AlLiPdZr (P-43m) by GGA-PBEsol => energy of formation -0.52 eV per atom
C5H5BO4 (P21/c), -1.2% biaxial strain in the (001) plane by vdW-DF => theoretical smallest direct gap 2.537 eV
Co2GeMo2Si3 (P4mm) by DFT-LDA => theoretical band gap 0.00 eV
hexagonal caesium magnesium chloride (P6_3/mmc) by PBEsol+U => theoretical smallest direct gap 5.141 eV [experiment: band gap 8.5 eV]
As2S2Se (R-3m), +0.75% equibiaxial strain in (0001) by HSE06+D3 => strain normal to the (0001) plane -0.619 %
B2FeMo (Amm2) by DFT-LDA (remark: doubtful: it includes the strain energy of another functional's geometry) => energy of formation -0.42 eV per atom
BNi3Sr (Imma) by HSE => volume 14.7 Å³ per atom
Ge3TaZr4 (I4/mcm) by r2SCAN+SOC => density of states within about 0.4 eV of the Fermi level 0.605 states/eV per atom
Li12As2BiP (Imm2), -1.2% uniaxial strain along [010] by AK13 => mean electron mass 0.37 electron masses
InSSbSe2 (P3m1), uniaxially strained by -1% along [11-20] by OFR2 => onset of strong absorption (10 per μm) 1.637 eV, reflectance at 589 nm 45.88 %, refractive index at 589 nm 4.020, extinction coefficient at 589 nm 2.124, refractive index at 193 nm 1.293, extinction coefficient at 193 nm 1.598
double perovskite barium zinc tungstate by HSE => theoretical band gap 4.46 eV
corundum-type V2O3 (R-3c), +1% uniaxial strain along [11-20] by GGA-PBEsol (remark: doubtful) => energy relative to the unstrained cell 0.668 meV/atom, uniaxial stress, positive in tension 2.440 GPa
C8H21NO4Se (P-1) by HSE06+D3(BJ) => theoretical band gap 5.90 eV
Sc2GaAlN4 (I-4), +3% uniaxial strain along [110] by GGA-PBEsol (remark: without LO-TO splitting) => top optical phonon 632 cm⁻¹
AlIrZr (P-62m) by GGA-PBEsol => volume 17.0 Å³ per atom
YSc2BN4 (Pmmm) by r²SCAN => mean electron mass 0.31 electron masses
MgPd2Ag (F-43m) by EAM (force field) => volume 17.0 Å³ per atom
Sr3Ga2Cu2O5Se2 (I4/mmm), +1% uniaxial strain along [100], other dimensions held by GGA-PBEsol => energy relative to the unstrained cell 0.599 meV/atom, uniaxial stress, positive in tension 1.512 GPa
AgCdY10 (Pmmm) by GGA-PBEsol => density of states within about 0.4 eV of the Fermi level 1.404 states/eV per atom, energy relative to the I4/mmm order -0.949 meV/atom
C9Ca9SeTe2 (P-62m) by HSE => theoretical smallest direct gap 2.136 eV
BrClCsO8Rb (R3m) by MACE-MPA-0+D3(BJ) (machine-learned potential) (remark: without LO-TO splitting) => top optical phonon 1019 cm⁻¹
Be8CoIrAl2 (P-4m2), at 6 GPa by r²SCAN => mean electron mass 0.36 electron masses
Hf2SSe5Sn (P3m1), -2% equibiaxial strain in (0001) by r2SCAN+D3(BJ) => mean electron mass 0.40 electron masses
I2SeSr2 (R-3m), using the Sr2TeI2 cell parameters by mBJ => theoretical smallest direct gap 4.439 eV